Calculated properties

| Formula | Space group | Functional | Bulk modulus [GPa] | measured |
|---|---|---|---|---|
| Bi3La4Te | I4/mmm | r2SCAN+rVV10 | 55 | - |
| Zr3HfCa4S12 | R3 | r2SCAN | 67 | - |
| FeTi3TaO10 | Imma | r2SCAN+U | 179 | - |
| PtNi3N | Pm-3m | PBEsol | 262 | - |
| epsilon-Fe2N-type V2C | - | r2SCAN | 263 | - |
| IrLa5S4 | I4/m | r2SCAN | 73 | - |
| Al4CdB7 | P-3m1 | r2SCAN | 128 | - |
| anatase-type ZrO2 | - | PBEsol | 182 | ZrO2 (P21/c): bulk modulus 159 GPa (powder, 298 K, synchrotron X-ray diffraction under hydrostatic pressure) |